{"compound": "silver scandium aluminum oxide (Ag2ScAlO4)", "space_group": "P-3m1", "method": "SevenNet-0 (machine-learned potential)", "C44 [GPa]": 14.28, "Poisson's ratio (Hill)": 0.361}
{"compound": "2H-Ag", "lab value": "Ag (3-layer polytype, Fm-3m): Debye temperature = 215 K (calorimetric, fitted where Cm = half of 3R); Ag (Fm-3m): Poisson's ratio = 0.367 (isotropic), longitudinal speed of sound = 3.8 km/s, transverse speed of sound = 1.61 km/s (polycrystal, 295 K)", "method": "EAM (force field)", "C44 [GPa]": 22.19, "Poisson's ratio (Hill)": 0.369, "longitudinal sound velocity vl (polycrystalline) [km s⁻¹]": 3.733, "transverse wave speed cT in a polycrystalline solid [km s⁻¹]": 1.700, "ΘD (elastic) [K]": 221.0}
{"compound": "AsIn2P", "space_group": "P-4m2", "method": "PET-OMAD-S (machine-learned potential)", "C44 [GPa]": 37.66, "Poisson's ratio (Hill)": 0.296, "empirically predicted hardness HV [GPa]": 4.222, "longitudinal sound velocity vl (polycrystalline) [km s⁻¹]": 4.304, "transverse wave speed cT in a polycrystalline solid [km s⁻¹]": 2.319, "ΘD (elastic) [K]": 257.6}
{"compound": "indium gallium antimonide (In5GaSb6)", "space_group": "P3m1", "method": "PET-OMat-S (machine-learned potential)", "C44 [GPa]": 16.52}